First-principles data

Q: What does DFT-r2SCAN give for Co3NiPt5 (space group Cmcm)?
A: The formation energy is -0.15 eV per atom.

Q: What does r²SCAN+rVV10 give for Ti2SiS5 (space group C2/m) (remark: the magnetic order is undecided)?
A: The largest atomic moment is 0.28 μB, the magnetisation is 0.04 T, the size of the spin polarisation at Fermi level is 30 % and the lead of parallel spins over the best other order is -1 meV per magnetic atom.

Q: What does DFT-r2SCAN give for Cu5In3 (space group Pm)?
A: The volume is 15.7 Å³ per atom.

Task: estimate the DFT-r2SCAN result for Cu2Al2O5 (space group P-1).
Answer: largest atomic moment 0.61 μB, magnetisation 0.00 T and lead of parallel spins over the best other order -39 meV per magnetic atom

Task: estimate the the RPA on formation and cohesion (on r²SCAN's orbitals) result for C5N4 (space group R3c).
Answer: cohesive energy by the RPA 5.38 eV per atom and formation energy by the RPA 0.69 eV per atom

Q: What does r²SCAN+rVV10 give for MgGa2SiAs4 (space group P-42m)?
A: The volume is 22.9 Å³ per atom.

Q: What does DFT-r2SCAN give for HfSi2N4 (space group C2/c)?
A: The formation energy is -1.40 eV per atom.

Task: estimate the DFT-r2SCAN result for AgNiO3 (space group Cmmm).
Answer: resistivity times mean free path 37.7 10⁻¹⁶ Ω m², resistivity times mean free path, along the best axis 30.5 10⁻¹⁶ Ω m², resistivity times mean free path, along the worst axis 43.8 10⁻¹⁶ Ω m² and spin polarisation of the current, negative for the minority spin 98 %

Task: estimate the r²SCAN+rVV10 result for ScVAsSe2 (space group P2/m) (remark: the magnetic order is undecided).
Answer: largest atomic moment 2.38 μB, magnetisation 0.04 T, size of the spin polarisation at Fermi level 6 % and lead of parallel spins over the best other order -93 meV per magnetic atom

Task: estimate the r²SCAN+rVV10 result for the (103) facet of Y2Rh2IrAuHg2 (space group Pmmm).
Answer: work function 4.05 eV

Task: estimate the DFT-r2SCAN result for MnFe2P3 (space group Pnma).
Answer: density 6.15 g/cm³, energy above competing phases 11 meV/atom, cohesive energy 4.26 eV/atom and states at Fermi level 0.31 per eV per atom

Task: estimate the r²SCAN+rVV10 result for Mg3Rh2Sb4 (space group R-3m).
Answer: density 6.22 g/cm³, energy above competing phases 134 meV/atom, cohesive energy 3.55 eV/atom and states at Fermi level 0.54 per eV per atom

Task: estimate the DFT-HSE06 result for Ba2Mn3CuAs3Te (space group P4/nmm).
Answer: theoretical band gap 0.89 eV

Task: estimate the r²SCAN+rVV10 result for SnSe7 (space group P1).
Answer: volume 29.0 Å³ per atom

Q: What does DFT-r2SCAN give for Be12Sb4O21 (space group P31m)?
A: The formation energy is -2.43 eV per atom.

Q: What does DFT-r2SCAN give for the (312) facet of Ac5Rh2 (space group C2/c) (remark: perhaps lowered by a distortion)?
A: The surface energy is 0.69 J/m².

Task: estimate the r²SCAN+rVV10 result for Co2BPSe6 (space group P-1).
Answer: volume 18.9 Å³ per atom

Task: estimate the DFT-r2SCAN result for rhombohedral BaCeO3 (space group R-3c).
Answer: volume 17.2 Å³ per atom
Measurements on BaCeO3 (R-3c) find a volume of 17.32 Å³/atom (diffraction).

Q: What does DFT-r2SCAN give for the (100) surface of Ca3Fe4Sn13 (space group Pm-3n)?
A: The surface energy is 0.64 J/m².

Q: What does derived from the RPA on a second structure type (on r²SCAN's orbitals) give for ZrNH (space group F-43m) (type: ZrBeSi)?
A: The absolute RPA energy difference from the ZrBeSi-type form is 14 meV per atom.

Q: What does r²SCAN+rVV10 give for the (102) facet of BaMnCuAsTe (space group P4/nmm)?
A: The surface energy is 0.69 J/m².

Task: estimate the DFT-r2SCAN result for ReB2-type RuB2.
Answer: theoretical band gap 0.00 eV
In experiments on RuB2 (Pmmn), the band gap is 0 eV (a metal, no gap).

Task: estimate the DFT-r2SCAN result for Ca2SnSiTe6 (space group C2/m).
Answer: volume 36.3 Å³ per atom

Q: What does DFT-r2SCAN give for Cs2NiBi2 (space group Cmcm) (spin-unpolarized)?
A: The formation energy is -0.21 eV per atom.